Sn3GeSi2 (I-4m2); GGA-PBEsol (remark: doubtful: it relaxed to a cell whose proportions differ from the given one's by over 8%); V/N: 27.4 A^3/atom
AgLiZnGeTe4 (I-4); PET-OMAD-S (machine-learned potential); V/N: 29.2 A^3/atom
Tl2Te (P-3m1); GGA-PBEsol (remark: doubtful: it relaxed to a cell whose proportions differ from the given one's by over 8%); V/N: 33.7 A^3/atom; vs lab value: Tl2Te (C2/c): volume 32.68 Å³/atom (293 K, diffraction)
CaPdSi3 (Cmmm); HSE06 hybrid DFT; V/N: 18.2 A^3/atom
FeCuC5N6O (I4mm), +1.6% biaxial strain in the (110) plane; GGA-PBEsol; V/N: 19.7 A^3/atom
Te (Pm-3m); MACE-MPA-0 (machine-learned potential); V/N: 32.6 A^3/atom; vs lab value: Te (P3221): volume 33.77 Å³/atom (diffraction)
V5MnCo4 (P4/mmm); r2SCAN meta-GGA (remark: doubtful); V/N: 12.0 A^3/atom
Cs2Tl2NiPdSe4 (Pmm2); GGA-PBEsol; V/N: 28.4 A^3/atom
ZrMoCN (R3m), P = 3 GPa; GGA-PBEsol; V/N: 11.0 A^3/atom
Sr3Mg2Ag2As4 (P-3m1); BEEF-vdW; V/N: 26.1 A^3/atom
BaHfPb2O6 (F-43m); GAM; V/N: 15.5 A^3/atom
RuCu2 (Cmcm); MACE-MPA-0 (machine-learned potential); V/N: 12.7 A^3/atom
C4H12I4N2 (P-1), P = 9 GPa; rVV10; V/N: 10.8 A^3/atom; vs lab value: C4H12I4N2 (P-1) at ambient pressure: volume 14.74 Å³/atom (295 K, diffraction)
AlAsSiS (P3m1), +1% biaxial strain parallel to (0001); PET-OMAD-S+D3(BJ) (machine-learned potential); V/N: 20.9 A^3/atom
wurtzite MnTe (P63mc), +2% biaxial strain in the (10-10) plane; SevenNet-0 (machine-learned potential) (remark: not the ground state); V/N: 33.0 A^3/atom; vs lab value: unstrained MnTe (P63/mmc): volume 25.25 Å³/atom (diffraction)
YbNiIn2 (Cmcm), uniaxially strained by -1% along [010]; MACE-MPA-0 (machine-learned potential); V/N: 21.5 A^3/atom; vs lab value: unstrained YbNiIn2 (Cmcm): volume 21.08 Å³/atom (diffraction)
MgSiO3 post-perovskite (Cmcm); GGA-PBEsol; V/N: 8.2 A^3/atom; vs lab value: MgSiO3 (Pbca): volume 10.43 Å³/atom (diffraction)
Ba3Nb2HfO9 (P-3m1); SevenNet-0 (machine-learned potential); V/N: 14.5 A^3/atom
TeP2O6F2 (P-3), +1% biaxial strain parallel to (0001); rev-vdW-DF2; V/N: 14.5 A^3/atom
Ca2Fe2N3 (C2/m); r2SCAN meta-GGA; V/N: 12.3 A^3/atom
YSc3In2N6 (Amm2), -2.4% biaxial strain parallel to (001); rSCAN; V/N: 12.1 A^3/atom
LaGa2 (P6/mmm), uniaxially strained by -1% along [1-100]; HSE06 hybrid DFT; V/N: 23.8 A^3/atom; vs lab value: unstrained LaGa2 (P6/mmm): volume 23.71 Å³/atom (diffraction)
Cr2Cu2SbS6 (C2/m), parallel spins; GGA-PBEsol; V/N: 20.7 A^3/atom
PbZn5Se2Te4 (P3m1); r2SCAN meta-GGA; V/N: 28.9 A^3/atom
GaAl2BP4 (Imm2); GGA-PBEsol; V/N: 18.0 A^3/atom
CaMg5AlGa (C2/c); GGA-PBEsol; V/N: 23.1 A^3/atom
fluorite-type SiO2; rigid-ion Morse (force field); V/N: 8.2 A^3/atom; vs lab value: SiO2 (P3121): volume 12.58 Å³/atom (diffraction)
Ba3CaRu2S9 (P-3m1); MACE-MPA-0 (machine-learned potential); V/N: 24.4 A^3/atom
CoCuAl4O8 (F-43m); r2SCAN meta-GGA; V/N: 9.4 A^3/atom
C5N4 (R3c); HSE06+D3; V/N: 15.0 A^3/atom
Zn3Bi2S2Cl8 (C2/m); r²SCAN+D3(BJ); V/N: 23.6 A^3/atom
Y5Ti3N8 (R-3m); SevenNet-0 (machine-learned potential); V/N: 12.6 A^3/atom